1. Ni3Li2SbO8 (R-3m, rhombohedral), biaxial ε∥ = +4.5%, (0001) plane: DFT-PBE calculated band gap 0.00 eV
2. Ti3N2O3 (Cm, monoclinic): HSEsol calculated band gap 2.73 eV
3. cubic PbZrO3 (Pm-3m), started as Pm-3m: HSE06@PBE calculated band gap 3.50 eV
4. Lu2CdS4 (Fd-3m): r2SCAN+D3(BJ) calculated band gap 1.58 eV [experiment: band gap = 2.5 eV (powder, 300 K, optical)]
5. Cr3ZrHfN5 (Imm2, orthorhombic), fixed HfZrTi3N5 cell: DFT-PBE calculated band gap 0.00 eV
6. tetrataenite (FeNi), at p = 9 GPa: DFT-PBE calculated band gap 0.00 eV
7. InAlAsBi (P3m1, trigonal), fixed InAlAsSb cell: DFT (r2SCAN) calculated band gap 0.00 eV
8. HfZr2TiO8 (Amm2): GLLB-SC calculated band gap 4.77 eV